DFT results

Compound & Space group & Case & Method & Remark & Result & lab value \\
\hline
Cd2Zn5Se7 & R3m & - & PET-MAD-S 1.6 (machine-learned potential) & - & shear modulus (Hill average) 23.62 GPa; Young's modulus (Hill average) 62.11 GPa; elastic constant C11 87.42 GPa; elastic constant C12 40.69 GPa; elastic constant C13 34.59 GPa; elastic constant C33 109.9 GPa & - \\
CaPbSn$_{2}$Te$_{4}$ & P2/m, No. 10 & - & HSE06 & doubtful & hole mass (harmonic mean over directions) 0.090 m_e & - \\
SrLaCo$_{2}$N$_{2}$ & P$\bar{4}$m2, No. 115 & same cell size and shape as SrLaRh$_{2}$N$_{2}$ & PBEsol & - & lowest optical phonon at the zone centre (negative if imaginary) 83.97 cm⁻¹ & - \\
platinum monogermanide & P4/nmm, No. 129 & - & r2SCAN & - & resistivity times mean free path, ρλ (along c) 22.39 10⁻¹⁶ Ω m² & - \\
vanadium(III) oxybromide & Pmmn, No. 59 & - & optB88-vdW & - & density of states within about 0.4 eV of the Fermi level 0.767 states/eV per atom; spin polarisation near the Fermi level 99.96 %; largest spin moment on one atom 1.867 μB & - \\
HfPdGeSi & Pmn2$_{1}$, No. 31 & same cell size and shape as TiPdGeSi & optPBE-vdW & - & density of states within about 0.2 eV of the Fermi level 0.378 states/eV per atom & - \\
LaPtNi & Imma, No. 74 & - & BLYP & - & computed band gap 0.00 eV & - \\
Sb$_{6}$GaP$_{3}$As$_{4}$ & R3m, No. 160 & same cell size and shape as In$_{6}$GaP$_{3}$As$_{4}$ & PBEsol & without LO-TO splitting & top optical phonon 241 cm⁻¹ & - \\
Ba$_{2}$CrSbO$_{6}$ & Fm$\bar{3}$m, No. 225 & +1.5% (111) biaxial strain & PBE0 & - & largest spin moment on one atom 2.639 μB; energy relative to the unstrained cell 6.422 meV/atom; mean in-plane stress, positive in tension 5.163 GPa & - \\
Mg$_{4}$GaNbO$_{8}$ & F$\bar{4}$3m, No. 216 & - & HSE06+BSE & - & binding energy of the lowest direct exciton 0.940 eV; refractive index at 589 nm with excitons 1.949 & - \\
Cd$_{5}$SSe$_{3}$Te & R3m, No. 160 & uniaxially strained by +1.2% along [11$\bar{2}$0] & r2SCAN & - & volume 29.4 Å³ per atom & - \\
Au$_{3}$InSnBi & R3, No. 146 & - & PET-OMAD-S (machine-learned potential) & - & shear modulus (Hill average) 9.66 GPa; Young's modulus (Hill average) 27.92 GPa; elastic constant C11 92.74 GPa; elastic constant C12 77.44 GPa; elastic constant C13 76.21 GPa; elastic constant C33 117.6 GPa & - \\
SnSi5 & Imm2 & - & HSE06 & doubtful: it includes the strain energy of another functional's geometry & energy of formation 0.08 eV per atom & - \\
BaGaGeF & P4/nmm & - & LDA & - & energy of formation -1.79 eV per atom & - \\
Cs$_{2}$CoClF$_{5}$ & I4mm, No. 107 & - & r2SCAN & doubtful: the cell and its end members may not have kept one structure & energy of mixing from Cs2CoF6 and Cs2CoCl6 in the Fm-3m structure 30.04 meV/atom & - \\
Ta$_{5}$Ru & C2/m, No. 12 & +3% axial strain along [010] at fixed cross-section & r2SCAN & without LO-TO splitting & top optical phonon 197 cm⁻¹ & - \\
Ca2CuO3 & Immm & -2% biaxial strain in the (100) plane & r2SCAN & - & lattice constant a 3.281 Å; lattice constant b 3.709 Å; lattice constant c 11.86 Å; density 4.412 g/cm³; mean distance to the nearest neighbour 2.006 Å; shortest distance from Ca to its first shell of neighbours 2.248 Å & Ca2CuO3 (Immm): a = 3.259, b = 3.779, c = 12.239 Å (diffraction, on the paper's own axes); unstrained Ca2CuO3 (Immm): density = 4.28 g/cm³ (single crystal, directly measured density) \\
HfGe$_{3}$Zr$_{4}$N$_{2}$ & Fmmm, No. 69 & - & MACE-MPA-0 (machine-learned potential) & doubtful: it relaxed to a cell whose proportions differ from the given one's by over 8% & volume 17.9 Å³ per atom & - \\
SnB$_{2}$TiS$_{6}$ & R$\bar{3}$, No. 148 & - & PBEsol+DMFT & - & largest lasting moment of a d shell in the paramagnet 0.067 μB; largest instantaneous moment of a d shell 1.436 μB & - \\
AsPTe$_{3}$ & Cm, No. 8 & - & mBEEF & doubtful: it includes the strain energy of another functional's geometry & energy of formation 0.13 eV per atom & - \\
MgZrIrNi & F$\bar{4}$3m, No. 216 & - & SevenNet-l3i5 (machine-learned potential) & - & lowest optical phonon at the zone centre (negative if imaginary) 56.94 cm⁻¹ & - \\
Zn6S5Te & Cm & - & r2SCAN & without LO-TO splitting & top optical phonon 337 cm⁻¹ & - \\
Pd₄InGaAl₄ & C2/m & uniaxial strain ε = -3% along [001] & CHGNet 0.3.0 (machine-learned potential) & - & energy relative to the unstrained cell 0.969 meV/atom; uniaxial stress, positive in tension -0.456 GPa & - \\
In$_{2}$GaAl$_{2}$As$_{5}$ & R3m, No. 160 & - & PBEsol & - & lowest optical phonon at the zone centre (negative if imaginary) 34.45 cm⁻¹; mean lattice thermal conductivity at 300 K 15.31 W/(m K); lattice thermal conductivity across the c axis at 300 K 18.20 W/(m K); mean lattice thermal conductivity at 300 K with a single isotope of each element 15.36 W/(m K) & - \\
LiCu$_{2}$Sb$_{2}$ & I4/mmm, No. 139 & - & r2SCAN & - & computed band gap 0.00 eV & - \\
CuNiGe3O8 & Cm & -0.75% biaxial strain in the (100) plane & HSE06 & - & largest spin moment on one atom 1.739 μB; energy relative to the unstrained cell 1.665 meV/atom; mean in-plane stress, positive in tension -3.475 GPa & - \\
Mg3La & Fm-3m & - & MS-B86bl & - & computed band gap 0.00 eV & band gap = 0 eV (a metal, no gap) \\
HfPbO$_{4}$ & I4$_{1}$md, No. 109 & - & PBEsol & - & highest zone-centre vibration of the computed cell 730.1 cm⁻¹ & - \\
MgZn$_{2}$WAs$_{4}$ & I$\bar{4}$2m, No. 121 & - & SCAN & - & density of states within about 0.2 eV of the Fermi level 0.089 states/eV per atom & - \\
Be$_{2}$Zn$_{3}$Se$_{4}$Te & R3m, No. 160 & -1% (11$\bar{2}$0) biaxial strain & SevenNet-0+D3(BJ) (machine-learned potential) & without LO-TO splitting & top optical phonon 533 cm⁻¹ & - \\
WTaTiC$_{3}$ & P$\bar{6}$, No. 174 & - & r2SCAN & - & computed band gap 0.00 eV & - \\
BaSr$_{2}$ZrAl$_{2}$O$_{9}$ & P$\bar{3}$m1, No. 164 & - & r2SCAN & without LO-TO splitting & top optical phonon 775 cm⁻¹ & - \\